Computed values

r2SCAN+SOC predicts that Sr2Cu2O5 in Pbam has a density of electronic states g(E) within roughly 0.4 eV on either side of the Fermi level of 0.466 states/eV per atom.
PBEsol gives CsAlSe2 in C2/c a lowest zone-center optical phonon frequency (negative if imaginary) of 30.10 1/cm, a mean high-frequency relative permittivity of 4.120 and a directionally averaged long-wavelength refractive index of 2.030.
HSE06 predicts that trüstedtite (trinickel tetraselenide) has a density of electronic states g(E) within roughly 0.4 eV on either side of the Fermi level of 0.426 states/eV per atom.
rVV10 predicts that tantalum disulfide in Fmm2 (relaxed from Cmm2) has a formation energy of -1.14 eV per atom. As measured, TaS2 (P63/mmc) has a formation enthalpy of -354 kJ/mol (powder, Kubaschewski's thermochemical tables).
HSE06 predicts that BaYSe2Cl in P4/mmm has a calculated E_g of 2.14 eV.
r2SCAN predicts that Ba2CoZnO2S2 in P3m1 (+2.4% isotropic strain within the (0001) plane) has a direction-averaged hole mass m_h (harmonic mean) of 3.271 m_0, a largest local magnetic moment (spin contribution) of 2.514 μB, an E(ε) − E(0) of 7.711 meV atom⁻¹ and a mean in-plane normal stress in the tension-positive convention of 2.436 GPa.
PBEsol gives MnHgBr2 in C2/m a largest local magnetic moment (spin contribution) of 4.241 μB.
rVV10 gives C7H8O2Te in P-1 (pressurized to 1 GPa) an atomic volume of 9.9 Å³/atom.
GAM gives CrNiF6 in R-3 (-1% isotropic strain within the (0001) plane) a net spin moment of 0.00 μ_B/atom.
SOGGA11 gives Ca5Bi2O2 in P4/mmm (+3.6% isotropic strain within the (001) plane) a median of the energy distribution of optical transitions of 3.731 eV, an E(ε) − E(0) of 17.40 meV atom⁻¹ and a mean in-plane normal stress in the tension-positive convention of 3.104 GPa.
r2SCAN gives a two-dimensional (2D) nanosheet of In3GaTe4 (-1.5% uniaxial strain along the shortest lattice vector) a direction-averaged hole mass m_h (harmonic mean) of 2.879 m_0, an E(ε) − E(0) of 1.442 meV atom⁻¹ and a uniaxial stress as force per unit width (positive for tension) of -0.765 N/m.
PBEsol gives Mg3InHf4Co6 in Pm an atomic volume of 15.8 Å³/atom.
GW (G0W0 from HSE06) gives β-indium monoselenide (initial space group P63/mmc) a calculated E_g (direct) of 1.552 eV. In experiments on it, the band gap is 1.34 eV (12 K, photoluminescence).
r2SCAN gives AgCNSe in Pnnm (+2.4% biaxial strain in the (010) plane) a direction-averaged hole mass m_h (harmonic mean) of 0.693 m_0, an E(ε) − E(0) of 1.446 meV atom⁻¹ and a mean in-plane normal stress in the tension-positive convention of 0.705 GPa.
PET-OMAD-S (machine-learned potential) gives Sc6MoO12 in R-3 a Voigt–Reuss–Hill shear modulus of 77.03 GPa, a Hill Young's modulus E_H of 200.6 GPa, an elastic constant C11 of 259.2 GPa, an elastic constant C12 of 128.5 GPa, an elastic constant C13 of 109.6 GPa and an elastic constant C33 of 309.5 GPa.
r2SCAN gives Cu4CoSi2S7 in C2 (remark: not the ground state) a net spin moment of 0.21 μ_B/atom.